Q: What does HSE06+D3 give for elemental nitrogen (space group P6_3/mmc, #194) (remark: doubtful: two programs disagree under rev-vdW-DF2)?
A: The mean atomic volume is 21.6 Å3/atom.

Q: What does r2SCAN give for Ni4Cu5Sn3 (space group P3m1, #156)?
A: The ΔHf is -0.01 eV/atom.

Experimentally, Ba2MgN6C6O6 (R-3) has a volume of 11.37 Å³/atom (153 K, diffraction).
Q: What does SevenNet-l3i5 (machine-learned potential) give for Ba2MgN6C6O6 (space group R-3, #148)?
A: The mean atomic volume is 11.9 Å3/atom.

Task: estimate the PET-MAD-S 1.6 (machine-learned potential) result for MgHfRh4Zn2 (space group P4/mmm, #123).
Answer: bulk modulus B0 169 GPa

Q: What does r2SCAN give for Fe2NiB (space group I-4, #82) (uniaxially strained by +4.5% along [100]) (remark: doubtful: the cells may differ in a second way, such as a distortion that only some of them made, so their differences needn't come from the stated change)?
A: The mean density of states in a window of roughly ±0.4 eV centred on EF is 0.666 states/eV per atom, the spin polarisation near the Fermi level is -49.45 %, the maximum local spin moment is 2.799 μ_B, the total energy per atom referenced to zero strain is 11.22 meV atom⁻¹ and the axial stress under uniaxial loading (tensile positive) is 1.666 GPa.

Q: What does EAM (force field) give for Pt12CoNi2 (space group I4/m, #87)?
A: The mean atomic volume is 14.1 Å3/atom.

As measured, unstrained FeSi2 (Cmce) has a hole mass of 0.9 m_e (multi-band fit to Udono's measured conductivity).
Task: estimate the PBEsol result for beta-iron disilicide (+3% (100) biaxial strain, out-of-plane dimension fixed).
Answer: directional harmonic mean hole mass ⟨1/mh*⟩⁻¹ 0.251 m0, total energy per atom referenced to zero strain 32.79 meV atom⁻¹ and average in-plane stress (σxx + σyy)/2 (tensile > 0) 13.37 GPa

Task: estimate the r2SCAN result for MnNi7 (space group P-6m2, #187).
Answer: mean density of states in a window of roughly ±0.2 eV centred on EF 1.114 states/eV per atom, spin polarisation near the Fermi level -73.60 % and maximum local spin moment 3.650 μ_B